Calculated properties

PET-MAD-S 1.6+D3(BJ) (machine-learned potential) run on Zn2HgBe2Te5 in I-4m2 (remark: without LO-TO splitting) finished: highest optical phonon frequency at Γ = 470 cm-1
HSEsol run on ScCr2Ge2 in I4/mmm, -1% biaxial strain in the (001) plane finished: volume per atom = 16.5 Å^3/atom
r2SCAN run on HgLiRbSe2 in I-4m2 finished: K0 = 24 GPa
PET-OMat-S (machine-learned potential) run on PbNa2I4 in P2/m finished: E − E(Cmmm ordering) = 39.20 meV/atom
r2SCAN run on Pd2Cu6Ru in Immm finished: density = 10.21 g/cm^3, avg. NN distance rNN = 2.533 Å, lattice parameter along the a axis = 2.633 Å, b lattice parameter = 8.166 Å, c-axis length = 10.52 Å, avg. NN distance at the Cu site (12 neighbors) = 2.599 Å
r2SCAN run on Zn2CuP2O8 in P-1, biaxially strained by -3.6% in the (100) plane finished: net magnetization = 0.08 μB per atom
r2SCAN run on Zr4HfN5 in I4/mmm, biaxially strained by -2.4% in the (001) plane finished: volume per atom = 11.5 Å^3/atom
rev-vdW-DF2 run on NbWS4 in P2/m (remark: doubtful: the result may have an error that comes from the set-up or the analysis) finished: 589 nm reflectivity = 24.99 %, refractive index at a wavelength of 589 nm = 1.785, imaginary refractive index (589 nm) = 1.327
HSE06 run on Cu3GeTe4 in I-42m finished: density of states N(E) averaged over approximately EF ± 0.2 eV = 0.413 states/eV per atom
SG4 run on Sn8Co in P-62m finished: volume per atom = 24.1 Å^3/atom
PBEsol run on Fe5Pb in P4/mmm, spins alternating (110) planes finished: density of states N(E) averaged over approximately EF ± 0.4 eV = 1.391 states/eV per atom, largest atomic spin magnetic moment = 2.090 μ_B, energy relative to the ferromagnetically initialized state = 170.2 meV per Fe atom
GAM run on Cu4Lu3YC4 in Cmmm (remark: doubtful: it includes the strain energy of another functional's geometry) finished: formation energy from the elements = 0.36 eV atom⁻¹
LDA run on AgMnHf in I4mm finished: density of states N(E) averaged over approximately EF ± 0.2 eV = 0.858 states/eV per atom, average electron speed at the Fermi level = 2.822 10⁵ m/s, spin polarization near the Fermi level = -42.66 %, largest atomic spin magnetic moment = 2.406 μ_B
LDA run on AlV2TiC2 in P63/mmc finished: volume per atom = 10.9 Å^3/atom
PBEsol run on Ba2SeTe in P4/nmm finished: volume per atom = 44.2 Å^3/atom
HLE17 run on HfFeCoSi in P4222 finished: net magnetization = 0.36 μB per atom
LDA run on beta1-AlCu3, +1% axial strain in the [111] direction finished: calculated E_gap = 0.00 eV
HSE06 run on Cd2UO5 in C2/c, biaxially strained by +2% in the (001) plane finished: calculated minimum direct band gap = 3.849 eV, directional harmonic mean hole mass ⟨1/mh*⟩⁻¹ = 2.165 m_e
PBEsol run on CoTi in Pm-3m, -3.6% [111] uniaxial strain, lateral dimensions fixed (remark: doubtful) finished: net magnetization = 0.30 μB per atom
HSE06 run on SnZr4C2Se in P-6m2, biaxially strained by -2.25% in the (0001) plane finished: volume per atom = 16.6 Å^3/atom
r2SCAN run on AlCoMn2 in F-43m, biaxially strained by -0.75% in the (110) plane finished: density = 6.371 g/cm^3, avg. NN distance rNN = 2.536 Å, shortest Al nearest-neighbour distance = 2.534 Å, maximum distance from Al to its first-shell neighbors = 2.566 Å, strain along the (110) plane normal = 0.557 %
rVV10 run on C10H10Au2Cl2N2S2 in P-1 finished: volume per atom = 13.3 Å^3/atom
HSE06 run on NbBaS3 in Pm-3m, biaxially strained by +0.5% in the (001) plane finished: density of states N(E) averaged over approximately EF ± 0.2 eV = 0.231 states/eV per atom, E_strain = 0.711 meV/atom, average of the two in-plane principal stresses (tension taken as positive) = 0.978 GPa
PET-OMat-S (machine-learned potential) run on CoRhAl in F-43m finished: minimum optical phonon frequency ω_min at the Γ point (imaginary modes negative) = 183.2 cm-1
r2SCAN run on Bi2Sr5OSe in P4/mmm finished: volume per atom = 32.2 Å^3/atom
BLYP run on plutonium monotelluride (PuTe) in Pm-3m finished: density of states N(E) averaged over approximately EF ± 0.2 eV = 1.693 states/eV per atom, average electron speed at the Fermi level = 1.210 10⁵ m/s, spin polarization near the Fermi level = 94.39 %, modulus of rigidity (Hill average) = 20.69 GPa, aggregate Young's modulus Y (VRH) = 53.76 GPa, elastic tensor component C11 = 83.95 GPa
PBEsol run on SnZrSr2O6 in C2/m finished: K0 = 158 GPa
PBEsol run on Zn2Hg2CdTe5 in R3m finished: K0 = 44 GPa
HSE06 run on Ti4MgCaO10 in Amm2 finished: volume per atom = 13.9 Å^3/atom
HSE06 run on lead metavanadate (PbV2O6) in P-31m finished: calculated minimum direct band gap = 1.799 eV; vs experimental value: PbV2O6 (Pnma): band gap = 2.6 eV
HSE06 run on Sn5Ge3O8 in I4mm finished: E_onset (α = 10 μm⁻¹) = 2.951 eV, 589 nm reflectivity = 23.07 %, refractive index at a wavelength of 589 nm = 2.849, imaginary refractive index (589 nm) = 0.013, refractive index at a wavelength of 193 nm = 1.419, imaginary refractive index (193 nm) = 1.625
HISS run on TaNi in Pm-3m, on the lattice of TaCu finished: calculated E_gap = 0.00 eV